How well do first-principles methods describe C11H7ClFN3O (P-1)?

Volume. Calculations give 10.27 Å³/atom with r2SCAN+rVV10. Measurements give 10.89 Å³/atom (180 K, diffraction).